First-principles data

Calculations on SrCa3Sb4S8F4 in P1 with DFT-r2SCAN yield a crystallographic density D_x of 3.85 g/cm3, a decomposition energy (negative if stable) of 3 meV atom⁻¹ and a cohesive energy per atom of 4.20 eV per atom. With DFT-HSE06, we obtain for NdHf3F15 in #160 (remark: 4f levels left out) a theoretical energy gap of 9.25 eV. Calculations on TiTaO4 in #14 with r²SCAN+U yield a max. atomic moment of 0.69 Bohr magnetons, a magnetization of 0.00 T and a FM stabilisation energy against the most favourable competing order of -4 meV per magnetic atom. Calculations on CaMnSiS4 in #40 with DFT-r2SCAN yield a formation energy per atom of -1.35 eV per atom. With r²SCAN+U, we obtain for CaPbFeNbO6 in #146 a crystallographic density D_x of 6.60 g/cm3. With DFT-HSE06, we obtain for LaYMgSiO6 in P21 an average volume per atom of 10.7 Å³ per atom. With DFT-r2SCAN, we obtain for TiGa3 in Pm-3m an average volume per atom of 15.4 Å³ per atom. As measured, TiGa3 (I4/mmm) has a volume of 15.75 Å³/atom (diffraction). With DFT-r2SCAN, we obtain for FeCo9 in #83 a bulk modulus B of 210 GPa. Calculations on HfTe (10-11) in #187 with DFT-r2SCAN yield a surface energy σ of 1.06 J m-2. Calculations on Zn3Ru8Te19 in #36 with r²SCAN+rVV10 yield an average volume per atom of 23.6 Å³ per atom. With DFT-r2SCAN, we obtain for W2Al in #139 an average volume per atom of 15.6 Å³ per atom. With DFT-r2SCAN, we obtain for monoclinic aluminum niobate (110) in #12 a surface energy σ of 0.98 J m-2.